First-principles data

Measurements on Sb2Se3 (Pnma) find a = 11.775, b = 3.975, c = 11.626 Å (orthorhombic, 300 K, Pnma setting, powder XRD, on the paper's own axes).
Task: estimate the r2SCAN+D4 result for antimonselite (Sb2Se3).
Answer: lattice constant a 12.098 Å, lattice constant b 3.989 Å and lattice constant c 11.634 Å

Experimentally, Au2 Lu1 (I4/mmm) has a = 3.623, c = 8.875 Å (MoSi2 type).
Q: What does optB86b-vdW give for Au2 Lu1 (#139)?
A: The lattice constant a is 3.643 Å and the lattice constant c is 8.910 Å.

In experiments on Ce3Al (P63/mmc), the formation enthalpy is -110 kJ/mol (give or take 0.02, at 300 K, by direct isoperibol calorimetry).
Q: What does r2SCAN+D3 give for alpha-Ce3Al?
A: The formation energy is -0.18 eV/atom.

Task: estimate the RPBE result for LiEuPSe4 (Ama2) (remark: it relaxed far from the starting structure).
Answer: spin moment of Eu 6.81 μB

Experiment gives SeCl4 (C2/c) a volume of 27.18 Å³/atom (diffraction).
Task: estimate the PET-OMat (a learned potential that was trained on PBE), at its own relaxed structure and not DFT's result for β-SeCl4.
Answer: volume 34.7 Å³/atom

Experimentally, Cu1 Mg2 (Fddd) has a volume of 18.22 Å³/atom (diffraction).
Q: What does optB86b-vdW give for Cu1 Mg2 (#70)?
A: The volume is 17.9 Å³/atom.

Experimentally, RbCaF3 (Pm-3m) has a = 4.452 Å (cubic perovskite, X-ray powder diffraction).
Q: What does r2SCAN+rVV10 give for cubic RbCaF3?
A: The lattice constant a is 4.426 Å.

In experiments on CaO (Fm-3m), the formation enthalpy is -635 kJ/mol, or -3.29 eV/atom (298 K, Kubaschewski thermochemical tables).
Q: What does r2SCAN give for B1 CaO?
A: The formation energy is -3.23 eV/atom.

Experiment gives TbScO3 (Pnma) a = 5.454, b = 5.723, c = 7.915 Å (orthorhombic perovskite, single crystal, Pbnm setting, on the paper's own axes).
Task: estimate the RPBE result for TbScO3 (Pnma).
Answer: lattice constant a 5.792 Å, lattice constant b 8.092 Å and lattice constant c 5.514 Å

In experiments on Cd2GeO4 (Pnma), the volume is 13.54 Å³/atom (diffraction).
Task: estimate the AM05 result for olivine-type Cd2GeO4 (#62).
Answer: volume 13.8 Å³/atom

As measured, I1 K1 O4 (I41/a) has a static permittivity of 5.09 (scheelite structure, polycrystal, 298 K).
Q: What does r2SCAN+D3 give for I1 K1 O4 (#88)?
A: The static dielectric constant is 5.7.

In experiments on Na3Sb (P63/mmc), the band gap is 1.1 eV (hexagonal, n-type photocathode).
Q: What does an optimally tuned hybrid with spin-orbit coupling give for Na3As-type Na3Sb (on the r2SCAN+rVV10 structure)?
A: The calculated least direct gap is 1.29 eV.